| Formula | Space group | Case | experimental value | Method | Result |
|---|---|---|---|---|---|
| hexagonal CsMnF3 | - | gap: HSE06, wavelength: 589, thickness: 500 | refractive index = 1.527 (powder, at 589 nm, in the basal plane, grain immersion) | an independent-particle absorption spectrum (r²SCAN+U, shifted to HSE06's gap) | calculated height of the onset of absorption above the band gap 0.97 eV; refractive index at 589 nm 1.57; birefringence at 589 nm 0.002 |
| monoclinic CdSb2Se4 | C2/m, no. 12 | gap: HSE06, wavelength: 589, thickness: 500 | - | an independent-particle absorption spectrum (r²SCAN, shifted to HSE06's gap) | calculated height of the onset of absorption above the band gap 0.27 eV; refractive index at 589 nm 4.38; birefringence at 589 nm 1.029 |
| triclinic magnesium cadmium tin sulfide (Mg8Cd15SnS24) | P1, no. 1 | gap: own, wavelength: 589, thickness: 500 | - | DFT (r2SCAN) | calculated height of the onset of absorption above the band gap 0.45 eV; calculated Kane energy of the transition across the least direct gap 0.00 eV; refractive index at 589 nm 2.36; birefringence at 589 nm 0.023 |
| monoclinic cesium thallium oxide (CsTlO) | C2/m, no. 12 | gap: HSE06, wavelength: 589, thickness: 500 | - | an independent-particle absorption spectrum (r²SCAN, shifted to HSE06's gap) | calculated height of the onset of absorption above the band gap 0.42 eV; refractive index at 589 nm 2.34; birefringence at 589 nm 0.059 |
| rhombohedral Co15Sn(CO3)16 | R-3, no. 148 | gap: HSE06, wavelength: 589, thickness: 500 | - | an independent-particle absorption spectrum (r²SCAN+U, shifted to HSE06's gap) | calculated height of the onset of absorption above the band gap 0.13 eV; refractive index at 589 nm 1.87; birefringence at 589 nm 0.238 |
| HgZn3Te4 | Pmn21 | gap: HSE06, wavelength: 589, thickness: 500 | - | an independent-particle absorption spectrum (r²SCAN, shifted to HSE06's gap) | calculated height of the onset of absorption above the band gap 0.08 eV; refractive index at 589 nm 3.21; birefringence at 589 nm 0.087 |